| crystal | space group | system | theory | remark | result | experimental value |
|---|---|---|---|---|---|---|
| RuIr2Co2 | - | (0001)-cut slab, slab thickness of about 10 Å, indexed in the ordered cell, Ir atoms nearest the surface replaced with Cu | DFT (LDA) | - | magnetic moment per atom 0.4 Bohr magnetons per atom | - |
| MgZr | - | (001) film, about 10 Å thick ({100} on the underlying cubic axes), with Zn for the outermost Mg | hybrid DFT (HSE06) | - | calculated E_g 0.0 eV | - |
| tetragonal Hg2ZnTe3 | I-4m2, No. 119 | - | Stillinger-Weber (force field) | - | lowest optical-branch frequency at the BZ center (negative for an imaginary mode) 44.27 cm⁻¹ | - |
| tetragonal BaScAs | P4/nmm, No. 129 | (101) face, 4.0 Å thick layer | PET-MAD-S 1.6 (machine-learned potential) | - | specific surface energy 0.6 J/m2 | - |
| orthorhombic Nb2WMo4 | Fmm2, No. 42 | (100) face, 4.7 Å thick layer | DFT (PBEsol) | - | specific surface energy 3.4 J/m2 | - |
| triclinic Ag8Cu | P-1, No. 2 | - | DFT (r2SCAN) | - | E_f 0.0 eV per atom | - |
| Cd2HfSnO6 | R3 | neutral O vacancy (site 2 of 2), 30-atom cell | hybrid DFT (HSE06) | doubtful: a label or description may not fit the structure that was computed | calculated largest energy gap near the Fermi level 2.231 eV; calculated occupied-unoccupied gap 2.231 eV | - |
| K4As3PH4 | P1 | - | DFT (PBEsol) | - | energy of mixing ΔE_mix (reference states: KPH and KAsH, both in space group P1) 4.069 meV atom⁻¹ | - |
| trigonal CaMg5P4 | P-3m1, No. 164 | (11-20) face, 6.3 Å thick layer | HSE12s | - | EA 3.4 eV | - |
| rock-salt neptunium monoselenide | - | (001) face, 11.4 Å thick layer | MACE-MPA-0 (machine-learned potential) | - | specific surface energy 0.7 J/m2 | - |
| monoclinic Hg3STe2 | Cm, No. 8 | - | mBEEF | - | V/N 32 Å³/atom | - |
| HP2-SiS2 | P21/c | - | OFR2 | - | calculated largest energy gap near the Fermi level 2.954 eV; calculated occupied-unoccupied gap 2.954 eV | - |
| L12 FePd3 | Pm-3m | - | AM05 | - | electronic density of states near the Fermi level (within about 0.2 eV) 0.774 states/eV per atom; spin polarization near the Fermi level -46.77 %; largest atomic spin magnetic moment 3.341 μB | ordered moment 2.73 μB (AuCu3 type, for Fe, literature value, atomic order possibly incomplete) |
| rhombohedral BiAlO3 | - | Cu-for-Bi substitution (Cu_Bi), substituted fraction x = 1/8 | PET-OMat-S+D3(BJ) (machine-learned potential) | - | substitution energy E_sub 3.6 eV | - |
| monoclinic RhNiCu2Al4 | C2, No. 5 | Pt-for-Ni substitution (Pt_Ni), substituted fraction x = 1/4 | r2SCAN+rVV10 | - | substitution energy E_sub -0.7 eV | - |
| orthorhombic Sc2ZrCoCu2Al3 | Amm2, No. 38 | neutral missing Zr atom (v_Zr), 36-atom cell, chemical potentials of the pure elements | PET-MAD-S 1.6 (machine-learned potential) | - | formation energy 4.0 eV | - |
| CdCoOS | P4/nmm | (101) surface, 10.2 Å film | DFT (LDA) | - | magnetic moment per atom 0.7 Bohr magnetons per atom | - |
| orthorhombic ordered Mg0.5Cd0.5Zr3 | Cmmm, No. 65 | - | SevenNet-0 (machine-learned potential) | - | E_f 0.0 eV per atom | - |
| cubic NbVW2 | F-43m, No. 216 | neutral Nb on the W site (Nb_W) (next to 4 V and 4 W), 32-atom cell, chemical potentials of the pure elements | hybrid DFT (HSE06) | doubtful: it includes the strain energy of another functional's geometry | formation energy 0.3 eV | - |
| double perovskite Sr2ScNbO6 | P21/c, No. 14 | (010) face, 11.4 Å thick layer | hybrid DFT (HSE06) | - | calculated E_g 4.5 eV | - |
| monoclinic Y2Sc4P2As3Sb | Cm, No. 8 | - | hybrid DFT (HSE06) | - | E_f -1.6 eV per atom | - |
| Hf3Se2 | I4/mmm | - | r2SCAN+rVV10 | doubtful: it includes the strain energy of another functional's geometry | E_f -1.1 eV per atom | - |
| trigonal MgPd3Cu2 | P-3m1, No. 164 | (10-10) face, 14.7 Å thick layer | DFT (LDA) | - | electronic density of states near the Fermi level (within about 0.2 eV) 0.259 states/eV per atom | - |
| monoclinic KAuCl2 | C2/m, No. 12 | (100) face, 8.1 Å thick layer | hybrid DFT (HSE06) | - | calculated E_g 5.1 eV | - |
| Sr3Cu2Zn2As4 | P-3m1 | neutral Cu-on-As antisite (3-fold site), 33-atom cell, from the pure elements | DFT (r2SCAN) | - | formation energy 3.8 eV | - |
| tetragonal Sc2Pd2Ag | P4/mbm, No. 127 | neutral Sc on the Ag site (Sc_Ag), calculated in a cell of 30 atoms | DFT (r2SCAN) | - | electronic density of states near the Fermi level (within about 0.4 eV) 0.683 states/eV per atom | - |
| hexagonal Sc3Co2In4 | P-6, No. 174 | neutral missing Co atom (v_Co) (9-fold site), calculated in a cell of 27 atoms | DFT (PBEsol) | - | electronic density of states near the Fermi level (within about 0.4 eV) 0.692 states/eV per atom; spin polarization near the Fermi level -11.55 %; cell spin magnetic moment 1.452 μB; largest atomic spin magnetic moment 0.612 μB | - |
| monoclinic LiMnF4 | P21/c, No. 14 | (001) face, 13.1 Å thick layer | DFT (r2SCAN) | - | ionization energy 7.0 eV | - |
| tetragonal ordered Ge0.4Si0.6 | I41, No. 80 | neutral Li in an interstitial position (Li_i), Ge-rich case, periodic cell with 40 atoms | LAK | doubtful: it includes the strain energy of another functional's geometry | formation energy 0.9 eV | - |
| rock-salt ZrN | Fm-3m | - | SCAN | - | V/N 12 Å³/atom | volume 11.99 Å³/atom (diffraction) |
| rhombohedral BaCu2Si | R-3m, No. 166 | Ni-for-Cu substitution (Ni_Cu), substituted fraction x = 1/16 | MACE-MPA-0 (machine-learned potential) | - | substitution energy E_sub -0.2 eV | - |
| trigonal YScSb2 | P-3m1, No. 164 | neutral missing Sc atom (v_Sc), calculated in a cell of 36 atoms | mBEEF | - | electronic density of states near the Fermi level (within about 0.4 eV) 0.304 states/eV per atom | - |